Calculated properties

crystal; space group; system; theory; remark; result; lab value
MgZnHg2SeTe3; Amm2; -; PET-OMat-S (machine-learned potential); -; "Voigt–Reuss–Hill shear modulus 15.37 GPa; VRH-averaged elastic modulus E 40.52 GPa; frequency of the highest optical mode at Γ in the computed cell 257.2 cm^-1; ΔE relative to the Pmm2 configuration 2.744 meV per atom; ν (Hill average) 0.318; vL (polycrystal) 3.077 km s⁻¹"; -
MoNi3Cu4; #115; at the lattice parameters of CoNi3Cu4; DFT (LDA); -; near-Fermi-level density of states (DOS, window half-width ≈ 0.2 eV) 1.055 states/eV per atom; -
HgMg5Se4Te2; #156; -; PET-OMat-S (machine-learned potential); -; E_form -0.9 eV per atom; -
Mg4Ge3Se5Te2; #160; -3% biaxial strain parallel to (0001); SCAN; -; cell volume per atom 22 A^3/atom; -
Nb3SnC; #63; -; DFT-PBEsol; -; near-Fermi-level density of states (DOS, window half-width ≈ 0.2 eV) 0.637 states/eV per atom; -
Mg2GaAl3O8; #160; -; DFT-HSE06; -; "calculated direct band gap 5.484 eV; mh* (harmonic average over directions) 1.793 m0"; -
eta-W6Co6C; -; -; DFT-PBE; -; E_form -0.1 eV per atom; -
Cs2Te5; #12; -; DFT-r2SCAN; -; mh* (harmonic average over directions) 0.430 m0; -
MnGe2SeTe2; #139; -; DFT-PBEsol; not the ground state; net spin moment 0.8 μ_B/atom; -
zirconium dioxide; #61; -; MACE-MPA-0 (machine-learned potential); -; relative energy vs. the P3121 polymorph -287.9 meV per atom; -
Mg6Cd2Zn4Te3Se9; #6; -; PBEsol+D3(BJ); -; calculated direct band gap 0.488 eV; -
InAsS2; #12; -; DFT-PBEsol; -; calculated energy gap 0.8 eV; -
InB3N4; #8; -; DFT-HSE06; -; calculated energy gap 1.5 eV; -
beta-yttrium pyrosilicate; -; -; DFT-PBEsol; -; "Voigt–Reuss–Hill shear modulus 59.50 GPa; VRH-averaged elastic modulus E 157.0 GPa; ν (Hill average) 0.319; vL (polycrystal) 7.457 km s⁻¹; vt (polycrystal) 3.842 km s⁻¹"; shear modulus = 65 GPa, Young's modulus = 188 GPa (beta (type C), ceramic, 300 K, nanoindentation), Poisson's ratio = 0.32
SrLa2TiO6; #148; at the lattice parameters of SrLa2SnO6; LAK; -; electron band mass 2.13 m0; -
Heusler ScCo2Sn; -; -; SOGGA; -; "near-Fermi-level density of states (DOS, window half-width ≈ 0.4 eV) 0.541 states/eV per atom; electron spin polarization in an energy window around EF 31.28 %; largest local spin magnetic moment μ_spin 0.635 Bohr magnetons; magnetocrystalline anisotropy per atom (positive favours an easy axis over an easy plane) 0.000 meV per atom; magneto-crystalline anisotropy energy (MAE) per volume (positive values favour an easy axis) 0.000 MJ/m³; orbital part of the moment on the most strongly magnetic element 0.027 Bohr magnetons"; ordered moment = 0.55 μB (for Co, magnetization at 5 K)
Y4PtAl3; #25; -; TPSS; -; near-Fermi-level density of states (DOS, window half-width ≈ 0.2 eV) 0.831 states/eV per atom; -
SrFe2ZrO6; P4/mmm; -; WC; -; calculated energy gap 0.0 eV; -
TiMoAuAl5; #25; -; DFT-HSE06; without LO-TO splitting; highest phonon wavenumber at q = 0 (without LO–TO splitting) 384 cm^-1; -
Sc2Ru3Co; #166; -; PET-OMat-S (machine-learned potential); -; "Voigt–Reuss–Hill shear modulus 54.52 GPa; VRH-averaged elastic modulus E 148.2 GPa; elastic modulus C11 261.2 GPa; elastic modulus C12 160.7 GPa; elastic modulus C13 115.1 GPa; elastic modulus C33 282.1 GPa"; -
Ti3MoSi4; #6; -1.5% biaxial strain parallel to (001); SevenNet-l3i5 (machine-learned potential); -; "E(ε) − E(0) 4.565 meV per atom; ⟨σ∥⟩ (tension positive) -3.334 GPa"; -
FeGa2; #70; -; PET-OMat-S (machine-learned potential); -; cell volume per atom 14 A^3/atom; -
ZnAuAg3; Cm; Cm order with 56% unlike pairs; N12; -; near-Fermi-level density of states (DOS, window half-width ≈ 0.4 eV) 0.270 states/eV per atom; -
Sc6TeO12; #148; -; MACE-MPA-0 (machine-learned potential); -; cell volume per atom 12 A^3/atom; -
Ti2HfIr2CoAl2; #115; -; PBEsol+SOC; -; near-Fermi-level density of states (DOS, window half-width ≈ 0.2 eV) 0.696 states/eV per atom; -
double perovskite La2ZnIrO6; -; -; DFT-r2SCAN; -; "lattice parameter along the a axis 5.586 angstrom; cell length b 5.749 angstrom; lattice parameter c 9.636 angstrom; density 8.282 g/cm^3; mean nearest-neighbour distance 2.109 angstrom; lattice angle β of the conventional cell 125.1 °"; a = 5.599, b = 5.682 Å (300 K, powder XRD, on the paper's own axes)
Ge3Se2Te; #156; -; rev-vdW-DF2; -; E_form -0.2 eV per atom; -
thallium cobalt trichloride; #194; spin spiral, turn angle 90°; AM05; -; "largest local spin magnetic moment μ_spin 2.364 Bohr magnetons; energy referenced to the solution from a parallel initial spin alignment 45.38 meV per Co atom"; -
Ca2CuGa3Al4; #115; -; DFT-HSE06; -; E_form -0.3 eV per atom; -
Li9Mg2CoO3; #164; -; TM; -; calculated energy gap 0.0 eV; -
Mn4CoIr7; #5; -; DFT-PBEsol; "not the ground state; doubtful"; "density 17.62 g/cm^3; mean nearest-neighbour distance 2.576 angstrom; lattice parameter along the a axis 8.704 angstrom; cell length b 7.913 angstrom; lattice parameter c 4.520 angstrom; lattice angle β of the conventional cell 100.6 °"; -
CdI2-type ytterbium(II) iodide; -; -; r2SCAN+rVV10; 4f levels left out; calculated energy gap 4.0 eV; -